{"formula": "cubic PbNi2O4", "sg": "Fd-3m", "xc": "DFT (r2SCAN)", "volume [Å³ per atom]": 11.7}
{"formula": "monoclinic TaVC", "sg": "P2_1/m", "xc": "SevenNet-0 (machine-learned potential)", "volume [Å³ per atom]": 12.8}
{"formula": "monoclinic ZnSr5O6", "sg": "C2/m", "xc": "DFT (r2SCAN)", "volume [Å³ per atom]": 16.1}
{"formula": "CsCl-type lithium auride", "case": "1/1 superlattice", "xc": "SCAN", "volume [Å³ per atom]": 14.6}
{"formula": "3R-niobium(IV) selenide", "sg": "R3m", "xc": "GFN1-xTB (tight binding)", "remark": "doubtful: it relaxed to a cell whose proportions differ from the given one's by over 8%", "volume [Å³ per atom]": 17.7, "experiment": "volume 21.62 Å³/atom (diffraction)"}
{"formula": "Cu2CdSiTeS3", "sg": "Cm", "xc": "DFT (PBEsol)", "volume [Å³ per atom]": 20.6}
{"formula": "cubic Li7Ni", "sg": "Fm-3m", "xc": "DFT (r2SCAN)", "volume [Å³ per atom]": 16.3}
{"formula": "trigonal Li2H6PtO6", "sg": "P-3", "case": "-2.25% biaxial strain parallel to (0001)", "xc": "rVV10", "volume [Å³ per atom]": 7.3}
{"formula": "chalcopyrite zinc germanium diarsenide", "xc": "DFT (r2SCAN)", "volume [Å³ per atom]": 22.5, "experiment": "volume 22.40 Å³/atom (diffraction)"}
{"formula": "Sn4Te2S3Se3", "sg": "P3m1", "xc": "rVV10", "volume [Å³ per atom]": 27.4}
{"formula": "rhombohedral HfHgCl6", "sg": "R-3", "case": "+3% uniaxial strain parallel to [0001]", "xc": "r²SCAN+D3(BJ)-ATM", "volume [Å³ per atom]": 25.4}
{"formula": "trigonal AuMgNaF6", "sg": "P312", "xc": "DFT (PBEsol)", "volume [Å³ per atom]": 13.7}